Simulation summary

Be2Si2As3P(30-1) slab (C2, #5) by DFT-r2SCAN (remark: on (30−1), next to As and Si) → adsorption energy ΔE_ads of H2 dissociated into neighboring fragments, calculated with r2SCAN -1.41 eV
HgCd2O3 (C2/m, #12) by DFT-r2SCAN → ρ_calc 8.89 g/cm^3, E_coh 2.84 eV/atom
Mg4In(010) slab (P21/m, #11) by DFT-r2SCAN (remark: on (010), next to Mg) → r2SCAN E_act for surface dissociation of NH3 (gas-phase initial state) 0.82 eV, NH3 dissociation barrier relative to the adsorbed molecule at the r2SCAN level 1.50 eV, transition-state energy ETS for dissociative adsorption of NH3 (r²SCAN) 0.825 eV, adsorption energy ΔE_ads of NH3 dissociated into neighboring fragments, calculated with r2SCAN -0.97 eV
OsGa3 (P42/mnm) by r²SCAN+rVV10 → ΔEf -0.27 eV/atom [experiment: formation enthalpy -110 kJ/mol (298 K, direct synthesis calorimetry)]
NpRh3 (Pm-3m, #221) by DFT-r2SCAN → V/N 16.2 A^3/atom [experiment: volume 16.41 Å³/atom (diffraction)]
Ba16Mn7CrO32 (C2/m, #12) by r²SCANh (remark: the magnetic order is undecided) → magnetic moment per atom 0.02 μB per atom
AlTaO4 (Cmmm, #65) by DFT-HSE06 → calculated E_gap 3.55 eV
pyrite-type CdSe2, gap: HSE06, wavelength: 589, thickness: 500 by r²SCAN+rVV10 with independent particles and HSE06's gap, where absorption reaches 1 per μm (remark: by direct transitions alone, 0.25 eV above the indirect gap) → optical absorption edge taken at α = 1 μm⁻¹ 1.75 eV